formula; space group; case; experimental value; theory; remark; result
monoclinic Mg2MnMoO6; P21/c; -; -; r²SCAN; -; maximum site-projected spin moment 4.410 μB
cubic iron palladium (FePd); Pm-3m; -; FePd (CuAuI type, P4/mmm): ordered moment = 2.85 μB (for Fe); PBE; not the ground state; maximum site-projected spin moment 3.093 μB
monoclinic KCrSnO4; Cc; -; -; r²SCAN; -; maximum site-projected spin moment 2.750 μB
tetragonal La2Mn2O3Se2; I4/mmm; [100] axis strained uniaxially by -1%; unstrained La2Mn2O3Se2 (I4/mmm): ordered moment = 4.147 μB (for Mn, 6 K, neutron powder diffraction); r²SCAN; -; "maximum site-projected spin moment 3.920 μB; strain-induced change in total energy 0.757 meV atom⁻¹; applied uniaxial stress (σ > 0 for tension) -1.360 GPa"
cobalt aluminate spinel; -; -; ordered moment = 1.9 μB (spinel, for Co, collinear, along [001]); PBEsol; -; maximum site-projected spin moment 2.305 μB
NiAs-type iron(II) oxide; -; [11-20] axis strained uniaxially by +4.5%; FeO (Fm-3m): ordered moment = 4.03 μB (for Fe, for the composition Fe₀.₉₉O, at 8 K, by neutron diffraction, on a powder); HSE06; doubtful: the cells may be in different spin or electronic states, so their differences needn't come from the stated change; maximum site-projected spin moment 3.431 μB
cubic NiTiF6; Fm-3m; with the lattice vectors of NiZrF6; -; r²SCAN; -; maximum site-projected spin moment 1.825 μB
orthorhombic Mn3Ru2Ge3; Cmcm; -; -; PBE; -; maximum site-projected spin moment 3.520 μB
YMnS3; P63/mmc; -; -; PBEsol; -; maximum site-projected spin moment 3.660 μB
orthorhombic FeHf2NbO8; Cmm2; -; -; HSE06; -; maximum site-projected spin moment 4.250 μB
trigonal lanthanum titanium trioxide (LaTiO3); P-3m1; pressure: 5 GPa; LaTiO3 (orthorhombic, Pnma) at ambient pressure: ordered moment = 0.46 μB (for Ti); PBE; -; maximum site-projected spin moment 0.879 μB
monoclinic Ca3Mn2CrO8; P21; -; -; PBE+U; -; maximum site-projected spin moment 3.880 μB
rhombohedral RhCo4; R-3m; -; -; PBEsol; -; maximum site-projected spin moment 1.839 μB
hexagonal LaPrCl6; P-6; +2.4% (0001) biaxial strain; -; LDA; -; maximum site-projected spin moment 2.165 μB
orthorhombic RbLi2CrO3; Cmcm; -; -; PBE+U; -; maximum site-projected spin moment 3.040 μB
monoclinic cuprous chromite (CuCrO2); C2/m; -; CuCrO2 (R-3m): ordered moment = 2.8 μB (single crystal, for Cr, 5 K, neutron diffraction); LDA+U; -; maximum site-projected spin moment 2.842 μB